YHf2Nb [No. 25] / DFT-PBEsol / computed band gap: 0.00 eV
PbGeSi14 [No. 111] / revPBE (remark: doubtful: the gap is so narrow that the bands may be crossed or inverted) / computed band gap: 0.09 eV
RuNiSi2 [No. 4], +1.6% biaxial strain in the (100) plane / WC / computed band gap: 0.00 eV
B3Al2P5 [No. 160] / PBE+D3(BJ) / computed band gap: 0.36 eV
BaCaMg4P4 [No. 10], +2% biaxial strain in the (100) plane / HSE06@PBE / computed band gap: 1.91 eV
SnGeTe2 [R3m] / DFT-PBE / computed band gap: 0.19 eV
Al3As2Sb [No. 119], +2% biaxial strain in the (001) plane / GW (G0W0 from PBE) / computed band gap: 1.69 eV
2H-WSe2 [P63/mmc], +1.5% biaxial strain in the (0001) plane, other dimensions held / PBE0 / computed band gap: 2.16 eV; vs experimental value: unstrained WSe2 (P63/mmc): band gap 1.2 eV (indirect)
CuAu-type copper indium sulfide / DFT-r2SCAN / computed band gap: 0.32 eV; vs experimental value: CuInS2 (I-42d): band gap 1.53 eV (bulk)
GeBi2Te4, free-standing 2D crystal / DFT (LDA) / computed band gap: 0.40 eV
Co2GeSi [No. 4], +4.5% uniaxial strain along [100], other dimensions held / DFT (LDA) / computed band gap: 0.00 eV
Hf5S6Se4 [No. 156], +2% biaxial strain in the (0001) plane, other dimensions held / DFT-PBE / computed band gap: 0.43 eV; vs experimental value: unstrained HfS1.2Se0.8 (alloy, CdI2-type layered hexagonal, P-3m1): band gap 1.66 eV (300 K, optical absorption)
hexagonal lanthanum oxysulfide [No. 164], +2.4% uniaxial strain along [0001] / HSE06@PBE / computed band gap: 4.35 eV
PbAsO3 [No. 225] / DFT-HSE06 / computed band gap: 1.18 eV
MgSnGe2Sb4 [No. 8], -1.5% uniaxial strain along [010] / SCAN / computed band gap: 0.00 eV
M'-lutetium tantalate [No. 13], at 5 GPa / HSE06@PBE / computed band gap: 5.97 eV